| Formula | Symmetry | Method | Theoretical bandgap energy [eV] | lab value |
|---|---|---|---|---|
| rhombohedral Hf₂Co₁₇ | R-3m | r²SCAN | 0.0 | - |
| orthorhombic LiCu₃S₂ | Ibam | r2SCANh | 1.9 | - |
| rhombohedral Rb₃LaI₆ | R3 | HSE | 4.8 | - |
| Tl2AgAlF6 | Fm-3m | HSE | 4.9 | - |
| hexagonal TlTaS₃ | P6₃mc | HSE | 0.7 | TlTaS3 (Pnma): optical gap 0.78 eV (at an unstated temperature) |
| triclinic Mg₅TeSe₃S | P1 | an optimally tuned hybrid with spin-orbit coupling | 4.4 | - |
| monoclinic CdGaAlTe₄ | Pc | HSE | 2.2 | - |
| orthorhombic RbCuNi₂S₄ | Cmmm | r²SCAN | 0.0 | - |
| hexagonal YFeI | P6₃/mmc | r2SCAN+rVV10 | 0.0 | - |
| YMn4Sn2 | P42/mnm | r²SCAN | 0.0 | - |
| tetragonal La₂SnSe₃ | P-4m2 | HSEsol | 0.2 | - |
| βII-lithium cobalt silicate | - | r2SCAN+U | 3.8 | - |
| orthorhombic Ca₂FeO₄ | Cmce | r²SCAN | 0.0 | - |
| Cs2TiF6 | Fm-3m | DD-r2SCANH with spin-orbit coupling | 11.3 | - |
| monoclinic Pb₂SnIF₅ | Cm | optB86b-vdW | 2.6 | - |
| CsMn2AsS | Cmmm | r2SCAN+rVV10 | 1.2 | - |
| monoclinic IrVO₄ | P2₁ | HSE | 0.5 | - |
| LiLuTe2 | P63mc | HSE | 1.8 | - |
| tetragonal Li₂LuScO₄ | I-4m2 | HSE | 5.9 | - |
| orthorhombic CsNaPtSb₂ | Cmcm | HSE | 1.0 | - |
| monoclinic Ba₂RhIrN₂ | C2/m | HSE | 0.2 | - |
| rhombohedral CsICl₂ (caesium dichloroiodide) | R-3m | HSE | 3.3 | - |
| cubic Na₃PS₄ (sodium thiophosphate) | I-43m | HSE | 3.4 | Na3PS4 (P-421c): band gap 4.05 eV (powder, UV-vis diffuse reflectance) |
| monoclinic RbMnTiO₄ | P2₁/m | r2SCAN+U+rVV10 | 0.9 | - |